First-principles data

Ge5S4Te [R-3m] by PET-OMat-S (machine-learned potential) (remark: without LO-TO splitting) -> highest-frequency Γ mode without LO–TO splitting 248 cm^-1
Ga₄Pt₂Sc [R-3m] by r²SCAN+SOC -> density of states within about 0.2 eV of the Fermi energy 0.199 states/eV per atom
Sn₃Te₂Se [P-3m1] by HSE06 -> average volume per atom 30.4 Å³/atom
Rb2KInBr4 [P2/m], +2% uniaxial strain along [001], other dimensions held by r2SCAN (remark: without LO-TO splitting) -> highest-frequency Γ mode without LO–TO splitting 117 cm^-1
Xe [P6₃/mmc], under 4.5 GPa pressure by HSE06+D3 -> theoretical energy band gap 7.73 eV; vs measured: Xe (Fm-3m) at ambient pressure: band gap = 9.28 eV (experimental value quoted from Haensel et al.)
AlInS₂ [C2/c], with the lattice vectors of InAlSe₂ by PBEsol -> lowest q = 0 optical phonon frequency ν_opt (minus sign if imaginary) 27.40 cm^-1
NiZr₃O [Cmcm] by PBEsol -> density of states within about 0.4 eV of the Fermi energy 0.685 states/eV per atom
CsCl-type CoSi [Pm-3m], +0.5% uniaxial strain along [001] by r2SCAN -> average volume per atom 10.6 Å³/atom
Ni₂V₃ [I4/mmm] by PBEsol -> average volume per atom 11.7 Å³/atom
WSrCd₂O₆ [C2/m] by LDA -> E_form -2.23 eV/atom
Rh₂BaP₂ [I4/mmm] by HISS -> average volume per atom 19.3 Å³/atom
GaCuPtMg [F-43m] by HSE06 -> density of states within about 0.2 eV of the Fermi energy 0.247 states/eV per atom, Fermi velocity averaged over the Fermi surface 12.85 10⁵ m/s, polycrystalline shear modulus in the Voigt-Reuss-Hill approximation 35.19 GPa, VRH-averaged elastic modulus E 96.62 GPa, elastic tensor component C11 141.3 GPa, elastic tensor component C12 119.6 GPa
Nb2VMn3 [P4/mmm], +3% biaxial strain in the (110) plane by WC+SOC -> density of states within about 0.2 eV of the Fermi energy 0.419 states/eV per atom
Ca2SnSe2S [Imm2], +2.25% biaxial strain in the (001) plane, other dimensions held by HSE06 -> theoretical energy band gap 1.85 eV
CoFeTiSi [F-43m], biaxially strained by +1.5% in the (001) plane, cell otherwise fixed by LAK (remark: doubtful) -> density of states within about 0.2 eV of the Fermi energy 0.427 states/eV per atom, Fermi velocity averaged over the Fermi surface 2.821 10⁵ m/s, spin polarization near the Fermi level 88.57 %, largest on-site spin moment 0.902 μ_B, energy relative to the unstrained structure 7.160 meV per atom, average of the two in-plane principal stresses (tension taken as positive) 6.402 GPa
Sc2AgC [R-3m] by HSE06 -> average volume per atom 17.4 Å³/atom